Simulation summary

hybrid DFT (HSE06) run on tetragonal VW4Si3 (101) surface [I4/mcm], 6.4 Å thick film finished: electronic density of states near the Fermi level (within about 0.2 eV) = 0.518 states/eV per atom
hybrid DFT (HSE06) run on monoclinic BaPt2Sb2 [C2/m], neutral Pt monovacancy (V_Pt) (next to 1 Pt and 4 Sb), supercell size: 40 atoms, reference: pure elements (remark: doubtful: it includes the strain energy of another functional's geometry) finished: defect formation energy = 0.80 eV
HISS run on ZnReF6 [R-3], (11-20) surface, 12.9 Å film finished: ionization energy = 8.11 eV
GAM run on tetragonal BaNiGa3 [I4mm] finished: calculated E_gap = 0.00 eV
DFT (r2SCAN) run on HfTi5N5 [C2/m], Zr substituting for Hf, 1 in 4 finished: lattice parameter along the a axis = 9.594 Å, unit cell dimension b = 4.317 Å, lattice parameter c = 6.049 Å, avg. dopant–NN distance (6 neighbors) = 2.189 Å, volume change per atom = 0.219 %
DFT (r2SCAN) run on orthorhombic Rb2AgNbS4 (100) surface [Fddd], 5.8 Å thick film finished: average distance from each atom to its closest neighbor = 2.548 Å, film thickness (nucleus to nucleus) = 6.667 Å, minimum atomic pair distance r_min = 2.156 Å
MS1 run on hexagonal NbCuSe2 [P63mc] finished: electronic density of states near the Fermi level (within about 0.4 eV) = 0.089 states/eV per atom
DFT (PBEsol) run on monoclinic Zn2Cr3O8 [C2/m] finished: average volume per atom = 10.4 Å³ per atom
r²SCAN+rVV10 run on cubic SrReF6 (110) surface [Fm-3m], 9.2 Å thick film finished: electron affinity = 4.15 eV
DFT (r2SCAN) run on tetragonal Ti2TaNbC4 [I4/mmm], neutral Ti monovacancy (V_Ti), 32-atom supercell finished: electronic density of states near the Fermi level (within about 0.4 eV) = 0.258 states/eV per atom
rev-vdW-DF2 run on alpha-Sr2VO4 [I4/mmm], (001) surface, 6.3 Å film finished: calculated E_gap = 0.00 eV; vs measured: Sr2VO4 (I4/mmm): band gap = 0.2 eV (film, optical conductivity)
hybrid DFT (HSE06) run on PbGeI4 [C2/m], sheet, 1 layer finished: electron affinity = 3.64 eV